Computed values

## Hf₅Si₃ (space group P6₃/mcm, no. 193), in the Ti₅Si₃ lattice
LDA results
computed band gap: 0.00 eV

## TeSe (space group P3₂21, no. 154), +0.8% (0001) biaxial strain
LDA results
volume: 27.7 Å³/atom

## ZrS₂ (space group P2₁/c, no. 14)
HSE06@PBE results
computed band gap: 1.61 eV
lab value: ZrS2 (P-3m1): band gap = 1.68 eV (n-type)

## MgZrO₃ (space group Amm2, no. 38)
rigid-ion Morse (force field) results
remark: doubtful: it relaxed to a cell whose proportions differ from the given one's by over 8%; without LO-TO splitting
highest zone-center phonon frequency: 950 cm-1

## Fe3Co4PtPd4 (space group Pmm2), -2.25% biaxial strain in the (010) plane
vdW-DF2 results
net magnetic moment: 1.43 μB/atom

## WC-type VN
PBE results
density of states at the Fermi level: 0.131 states/eV per atom

## PdPtSi₂ (space group P2₁/m, no. 11), in the PdNiSi₂ lattice
PBE results
density of states within about 0.2 eV of the Fermi level: 0.231 states/eV per atom

## HfRuSe₄ (space group P4/mmm, no. 123)
PW91 results
density of states within about 0.2 eV of the Fermi level: 0.357 states/eV per atom

## galena (PbS) (space group Fm3̄m, no. 225)
GLLB-SC results
hole mass (harmonic mean over directions): 0.174 m_e
lab value: hole mass = 0.1 m_e (approximate)

## CoBiSb (space group P2₁/c, no. 14)
PBE results
net magnetic moment: 0.00 μB/atom

## TiCo₆Ge₃Si₃ (space group P6mm, no. 183)
PBEsol results
computed band gap: 0.00 eV

## CuCo₂S₄ (space group Fd3̄m, no. 227), -0.8% (001) biaxial strain
PBE results
density: 4.872 g/cm³
mean distance to the nearest neighbour: 2.247 Å
shortest distance from S to its first shell of neighbours: 2.245 Å
longest distance from S to its first shell of neighbours: 2.257 Å
strain normal to the (001) plane: 0.724 %
lab value: unstrained CuCo2S4 (carrollite, Fd-3m): density = 4.84 g/cm³

## NaLi2Bi3S6 (space group C2/m), +1.5% biaxial strain in the (010) plane
MACE-MPA-0 (machine-learned potential) results
energy relative to the unstrained cell: 2.472 meV/atom
mean in-plane stress, positive in tension: 1.135 GPa

## NbW₃SSe₇ (space group P3m1, no. 156), +2% axial strain along [11̄00] at fixed cross-section
GFN1-xTB (tight binding) results
density of states within about 0.4 eV of the Fermi level: 0.289 states/eV per atom
energy relative to the unstrained cell: 3.441 meV/atom
uniaxial stress, positive in tension: 2.932 GPa

## ScGe₂SbTe₅ (space group P3m1, no. 156), +1.5% (0001) biaxial strain
rev-vdW-DF2 results
lattice constant a: 4.277 Å
lattice constant c: 16.86 Å
density: 5.908 g/cm³
mean distance to the nearest neighbour: 2.947 Å
shortest distance from Te to its first shell of neighbours: 2.900 Å
longest distance from Te to its first shell of neighbours: 3.268 Å

## Ga5Al3N8 (space group Cm)
HSE06@PBE results
computed smallest direct gap: 3.990 eV

## PbHgSSe (space group P3m1)
PBE results
volume: 33.6 Å³/atom

## Mn₂Co₂OF₆ (space group Fd3̄m, no. 227)
PBE+U results
net magnetic moment: 1.46 μB/atom

## InAlSb2 (space group P-4m2), at 4 GPa
r²SCAN results
lowest optical phonon at the zone centre (negative if imaginary): 44.83 cm⁻¹

## EuCo₂Al₉ (space group P6/mmm, no. 191), +1.5% [11̄00] uniaxial strain
PBE results
lattice constant a: 7.957 Å
lattice constant c: 3.866 Å
density: 4.056 g/cm³
mean distance to the nearest neighbour: 2.514 Å
shortest distance from Eu to its first shell of neighbours: 3.482 Å
longest distance from Eu to its first shell of neighbours: 3.978 Å
lab value: unstrained EuCo2Al9 (P6/mmm): a = 7.865, c = 3.898 Å (293 K, diffraction)

## La₂AlNiO₆ (space group P4/mmm, no. 123), +1% (001) biaxial strain
PBEsol results
energy relative to the unstrained cell: 2.616 meV/atom
mean in-plane stress, positive in tension: 4.097 GPa

## RuSe₂ (space group Pnnm, no. 58)
PBEsol results
bulk modulus: 150 GPa

## ordered Cd₀.₅Zn₀.₅O (space group R3m, no. 160)
r²SCAN results
remark: without LO-TO splitting
highest zone-center phonon frequency: 577 cm-1

## Sc₂Y₃In₃O₁₂ (space group R3, no. 146)
RPBE results
remark: doubtful: it includes the strain energy of another functional's geometry
formation energy: -2.65 eV/atom

## rutile VO₂, NSP calculation
PBEsol results
density of states within about 0.4 eV of the Fermi level: 0.750 states/eV per atom
energy relative to the ferromagnetic start: 44.77 meV per V atom

## GaBN₂ (space group P4̄m2, no. 115)
r²SCAN results
computed band gap: 3.61 eV

## dhcp Pd (space group P6₃/mmc, no. 194), +3% (0001) biaxial strain
GFN1-xTB (tight binding) results
lowest optical phonon at the zone centre (negative if imaginary): 32.10 cm⁻¹

## HfNbGe₄ (space group F222, no. 22), +3% biaxial strain in (001), no Poisson relaxation
PET-MAD-S 1.6 (machine-learned potential) results
energy relative to the unstrained cell: 21.12 meV/atom
mean in-plane stress, positive in tension: 6.247 GPa

## MnSiO₄ (space group Cmmm, no. 65), +0.5% (001) biaxial strain
PBE results
longest distance from Mn to its first shell of neighbours: 1.952 Å
strain normal to the (001) plane: -0.284 %

## Na4AuCuP2 (space group C2/m), +1.5% biaxial strain in the (100) plane
PBE results
hole mass (harmonic mean over directions): 0.480 m_e
energy relative to the unstrained cell: 1.487 meV/atom
mean in-plane stress, positive in tension: 0.780 GPa

## LaAg₂ (space group P6/mmm, no. 191), in the LaCu₂ lattice
r²SCAN results
density of states within about 0.2 eV of the Fermi level: 0.568 states/eV per atom
mean Fermi velocity: 5.935 10⁵ m/s

## ordered Na₀.₅Li₀.₅AlO₂ (space group Pc, no. 7), -2% (100) biaxial strain
PBE results
volume: 11.4 Å³/atom